cubic KBH4 in F-43m, +2% uniaxial strain along [110]; DFT (PBE); volume: 12.7 Å³ per atom; vs experiment: unstrained KBH4 (P42/nmc): volume 12.01 Å³/atom (diffraction)
RuCo2NiSi8 in P2/m, no. 10, (100)-plane biaxial strain: -2.4%; GFN1-xTB (tight binding); volume: 14.7 Å³ per atom